Q: What does HSE06 give for beta-K2CrO4?
A: The theoretical smallest valence-to-conduction band separation at the same k-point is 4.67 eV.

Task: estimate the MACE-MPA-0 (a learned potential that was trained on PBE), at its own relaxed structure and not DFT's result for hexagonal Mn5Si3.
Answer: ΔH_f -0.37 eV atom⁻¹
Experimentally, it has a formation enthalpy of -230.1 kJ/mol.

Task: estimate the LDA result for D022 VAl3.
Answer: length of lattice vector a 3.702 Å and lattice constant c 8.178 Å
When it is measured, a = 3.777, c = 8.324 Å (powder X-ray diffraction).

Q: What does HSEsol give for zinc-blende AgI?
A: The low-frequency dielectric constant is 6.2.
Experimentally, it has a static permittivity of 10 (sphalerite).

Task: estimate the vdW-DF-cx result for Ta4AlC3 MAX phase.
Answer: ΔH_f -0.59 eV atom⁻¹

Task: estimate the GGA-PBE result for L12 ScPt3 (Pm-3m).
Answer: ΔH_f -1.04 eV atom⁻¹
In experiments on ScPt3 (Pm-3m), the formation enthalpy is -380 kJ/mol.

Q: What does r2SCAN+rVV10, corrected for spin-orbit coupling give for CsCl-type ScIr?
A: The ΔH_f is -1.09 eV atom⁻¹.
Experiment gives it a formation enthalpy of -180 kJ/mol (give or take 0.031, by direct synthesis calorimetry).

Task: estimate the LAK result for PbAlO(BO3) (Pnma).
Answer: length of lattice vector a 7.014 Å, unit cell dimension b 5.785 Å and lattice constant c 8.151 Å
In the lab, PbAlO(BO3) (Pnma) shows a = 6.921, b = 5.713, c = 8.021 Å (295 K, powder neutron diffraction, on the paper's own axes).